First-principles data

| formula | symmetry | functional | V/N [A^3/atom] | experiment |
|---|---|---|---|---|
| GaIr | P2₁3 | r2SCAN | 14 | GaIr (Pm-3m): volume 13.55 Å³/atom (diffraction) |
| Ag₂Mg₃La₂ | C2/m | r2SCAN | 26 | - |
| Ca5ScAu6 | Cmmm | r2SCAN | 23 | - |
| Sn₃Pt₂IrLa₃ | P6̄2m | r2SCAN | 24 | - |
| AlNiFeMn | F4̄3m | r2SCAN | 12 | - |
| Y₃CeTl₄Se₈ | R3̄m | r2SCAN+rVV10 | 29 | - |
| Rh₁₂Zr₃Sc | P4/mmm | r2SCAN | 15 | - |
| Ga₃Rh₂Ba₂ | C2/m | r2SCAN | 23 | - |
| CmP₃O₉·3H₂O | P6̄ | r2SCAN | 11 | - |
| In₃Y₄ | R3̄ | r2SCAN | 27 | - |
| In₈RhSc₂ | P4/mmm | r2SCAN | 22 | - |
| IrNaK₂Cl₆ | I4/m | r2SCAN+rVV10 | 24 | - |
| C₁₅H₁₆ClN₃O₄ | P1̄ | r2SCAN+rVV10 | 9 | - |
| Mo₂TmRbO₈ | C2/c | r2SCAN | 13 | - |
| Mg3Ni2Si | Fd-3m | r2SCAN | 15 | - |
| NiZr₅As₃ | P6₃/mcm | r2SCAN | 18 | - |
| AmRbPo₂ | R3̄m | r2SCAN+rVV10 | 41 | - |
| Sc2CuN | Cmcm | r2SCAN | 14 | - |
| C9H5N3 | P21/c | r2SCAN+rVV10 | 10 | - |
| TiHfCe₂N₅ | Cmc2₁ | r2SCAN | 13 | - |
| CaAg6Ge2 | P4/mmm | r2SCAN | 19 | - |
| Au₃Hf₂ | I4/mmm | r2SCAN | 19 | - |
| WBaN₃ | C2/m | r2SCAN | 17 | - |
| U₆Pd₄Rb₂S₁₇ | P4/mnc | r2SCAN | 24 | - |